{"compound": "Sn4TeSeS6", "space_group": "R3m", "method": "DFT-PBEsol", "formation energy [eV/atom]": -0.4}
{"compound": "tetragonal MnP2V3", "space_group": "No. 107", "method": "LAK", "remark": "doubtful: it includes the strain energy of another functional's geometry", "formation energy [eV/atom]": -0.7}
{"compound": "tetragonal CuEuFS", "space_group": "No. 129", "method": "PBEsol+U", "largest spin moment on one atom [μB]": 6.735}
{"compound": "rhombohedral Mn", "space_group": "No. 166", "system": "(0001) in-plane biaxial strain of -1%", "method": "DFT-PBEsol", "density of states within about 0.2 eV of the Fermi level [states/eV per atom]": 1.362, "mean Fermi velocity [10⁵ m/s]": 3.024, "energy relative to the unstrained cell [meV/atom]": 3.984, "mean in-plane stress, positive in tension [GPa]": -6.517}
{"compound": "monoclinic Br6InK2Tl3", "space_group": "No. 5", "method": "DFT-HSE06", "theoretical smallest direct gap [eV]": 3.372}
{"compound": "ScPtAgIn", "space_group": "F-43m", "method": "SCAN", "density of states within about 0.2 eV of the Fermi level [states/eV per atom]": 0.449, "mean Fermi velocity [10⁵ m/s]": 6.270}
{"compound": "trigonal CGe3", "space_group": "No. 156", "system": "(10-10) in-plane biaxial strain of -2.4%, no out-of-plane cell relaxation", "method": "GFN1-xTB (tight binding)", "density of states within about 0.2 eV of the Fermi level [states/eV per atom]": 0.130, "energy relative to the unstrained cell [meV/atom]": 16.00, "mean in-plane stress, positive in tension [GPa]": -6.086}
{"compound": "rhombohedral O2PbV", "space_group": "No. 166", "system": "-1% uniaxial deformation along [11-20]", "method": "DFT-PBEsol", "net magnetic moment [μB/atom]": 0.4}
{"compound": "monoclinic BeCd3STe3", "space_group": "No. 8", "method": "DFT-r2SCAN", "hole mass (harmonic mean over directions) [m_e]": 0.279}
{"compound": "tetragonal HgNa2S2", "space_group": "No. 139", "system": "in the Na2HgSe2 lattice", "method": "DFT-HSE06", "theoretical band gap [eV]": 2.5}
{"compound": "hexagonal Ga3Mg3Pt2Zn", "space_group": "No. 189", "method": "GAM", "density of states within about 0.2 eV of the Fermi level [states/eV per atom]": 0.301}
{"compound": "tetragonal GaN2Ti", "space_group": "No. 123", "method": "DFT-PBEsol", "volume [Å³/atom]": 10}
{"compound": "GeSi8C", "space_group": "R3m", "method": "GFN1-xTB (tight binding)", "remark": "doubtful: the gap is so narrow that the bands may be crossed or inverted", "theoretical band gap [eV]": 0.1}
{"compound": "rhombohedral BaCN2", "space_group": "No. 166", "system": "(0001) in-plane biaxial strain of -0.5%", "method": "DFT-PBEsol", "volume [Å³/atom]": 20}
{"compound": "cubic AsIrTe", "space_group": "No. 198", "method": "vdW-DF2", "formation energy [eV/atom]": -0.3}
{"compound": "hexagonal Cu2GeSnY2", "space_group": "No. 187", "method": "SevenNet-l3i5 (machine-learned potential)", "elastic constant C44 [GPa]": 40.49, "Poisson's ratio (Hill average)": 0.298, "longitudinal speed of sound in a polycrystal [km/s]": 4.376, "transverse speed of sound in a polycrystal [km/s]": 2.346, "elastic Debye temperature [K]": 284.4}
{"compound": "In3AlO6", "space_group": "P-6m2", "system": "+0.8% uniaxial strain along [11-20]", "method": "MACE-MPA-0 (machine-learned potential)", "volume [Å³/atom]": 13}
{"compound": "1T-Se2V", "system": "shear strain of +4.5% between the [1-100] and [11-20] directions", "method": "BEEF-vdW", "net magnetic moment [μB/atom]": 0.3}
{"compound": "monoclinic Al3AsN2", "space_group": "No. 8", "method": "optPBE-vdW", "remark": "doubtful: it includes the strain energy of another functional's geometry", "formation energy [eV/atom]": -0.8}
{"compound": "tetragonal S2Ta3", "space_group": "No. 139", "method": "r²SCAN+D3(BJ)", "lowest optical phonon at the zone centre (negative if imaginary) [cm⁻¹]": 63.69}
{"compound": "rhombohedral AlCdSbSe", "space_group": "No. 160", "system": "(0001) in-plane biaxial strain of -3%", "method": "MACE-MPA-0+D3(BJ) (machine-learned potential)", "volume [Å³/atom]": 27}
{"compound": "L12 Fe3Pt", "space_group": "Pm-3m", "system": "-3% biaxial strain in the (111) plane", "method": "MACE-MPA-0 (machine-learned potential)", "volume [Å³/atom]": 13, "experiment": "unstrained Fe3Pt (Pm-3m): volume 14.49 Å³/atom (diffraction)"}
{"compound": "In4Al2NAs5", "space_group": "Pm", "system": "on the lattice of In4Al2NP5", "method": "DFT-PBEsol", "lowest optical phonon at the zone centre (negative if imaginary) [cm⁻¹]": 18.11}
{"compound": "rhombohedral S2Zr", "space_group": "No. 166", "method": "rev-vdW-DF2", "lowest optical phonon at the zone centre (negative if imaginary) [cm⁻¹]": 148.8}
{"compound": "LaNiRuSi2", "space_group": "I-4m2", "method": "DFT-r2SCAN", "remark": "without LO-TO splitting", "highest zone-center phonon frequency [cm-1]": 390}
{"compound": "orthorhombic Ce2CoFe3P4", "space_group": "No. 21", "method": "MACE-MPA-0 (machine-learned potential)", "bulk modulus [GPa]": 131}
{"compound": "AuAgCl6", "space_group": "R-3", "method": "DFT-HSE06", "volume [Å³/atom]": 25}
{"compound": "CrB-type BTa", "system": "(001) in-plane biaxial strain of -0.8%", "method": "WC", "density of states within about 0.2 eV of the Fermi level [states/eV per atom]": 0.206, "mean Fermi velocity [10⁵ m/s]": 6.587}
{"compound": "orthorhombic AgScSrTe3", "space_group": "No. 63", "method": "r²SCAN+D3(BJ)", "hole mass (harmonic mean over directions) [m_e]": 0.310}
{"compound": "cubic Hf3Sn", "space_group": "No. 221", "method": "AM05", "density of states within about 0.2 eV of the Fermi level [states/eV per atom]": 0.995, "mean Fermi velocity [10⁵ m/s]": 3.096}
{"compound": "HfMo2SiC4", "space_group": "P3m1", "method": "DFT-PBEsol", "elastic constant C33 [GPa]": 315.2, "elastic constant C44 [GPa]": 65.62, "Poisson's ratio (Hill average)": 0.338, "longitudinal speed of sound in a polycrystal [km/s]": 6.464, "transverse speed of sound in a polycrystal [km/s]": 3.201, "elastic Debye temperature [K]": 460.2}
{"compound": "orthorhombic HfZr3", "space_group": "No. 25", "method": "rVV10", "density of states within about 0.2 eV of the Fermi level [states/eV per atom]": 1.016}